Calculated properties

Ga6AlInP8 in Pm by GFN1-xTB (tight binding) -> mixing energy relative to Ga3AlP4 and Ga3InP4 in the R3m structure -26.33 meV/atom
AgIn in P-6m2 by LDA -> average volume per atom 19 Å3/atom
HfZrSi2O8 in I-4, N dopant on an O site (site 1 of 2), 1 of 16 replaced by PBE0 (remark: doubtful) -> calculated largest spacing between adjacent energy levels near the Fermi level 3.704 eV
Hg3Zn2Te5 in Imm2 by r2SCAN -> volumetric mass density 6.990 g/cm³, avg. NN distance rNN 2.721 Å, length of lattice vector a 4.510 Å, b-axis lattice constant 22.64 Å, lattice parameter c 6.378 Å, mean Hg–neighbor distance (4 nearest neighbors) 2.833 Å
HfZrS4 in P21/m, nanosheet, 1-layer-thick film by vdW-DF -> conduction band minimum below the vacuum level 5.2 eV
PtNiGeSi in P21, (100) face, 4.9 Å thick layer by PBEsol (remark: doubtful: it includes the strain energy of another functional's geometry) -> surface energy γ 0.9 J/m^2
orthorhombic SRO, (100) face, 8.2 Å thick layer by PBEsol -> calculated electronic band gap 0.0 eV; vs experiment: bulk SrRuO3 (Pnma): band gap = 0 eV (a metal, no gap)
In2AlP3 in P3m1 by PBEsol -> calculated electronic band gap 1.2 eV
InAlN2 in R3m, (11-20) face, 5.0 Å thick layer by r2SCAN -> surface energy γ 1.8 J/m^2
Ge4SSeTe2 in Pm, Bi dopant on a Se site, 1 of 4 replaced by optB88-vdW (remark: doubtful: it includes the strain energy of another functional's geometry) -> substitution energy 1.4 eV
In2AuSb3 in Imm2, (010) face, 7.0 Å thick layer by PBEsol -> electron work function 4.8 eV
GeSb2S2Te2 in R3m, nanosheet, 2-layer slab by HSE03 (remark: doubtful) -> conduction band minimum below the vacuum level 6.0 eV
TlInS2-II in R-3m, neutral In-on-Tl antisite, 28-atom cell by PBEsol -> calculated largest spacing between adjacent energy levels near the Fermi level 0.302 eV, calculated HOMO-LUMO gap 0.302 eV; vs experiment: undoped TlInS2 (C2/c): band gap = 2.2 eV (indirect)
NbW2 in Fmmm, (010) face, 9.1 Å thick layer by PBE -> electron work function 4.6 eV
Hg5S2Se2Te in Imm2 by PET-OMat-S (machine-learned potential) -> average volume per atom 30 Å3/atom
WSSe in R3m, nanosheet, 3-layer slab by PBE+D3(BJ) (remark: doubtful) -> ionization energy 3.8 eV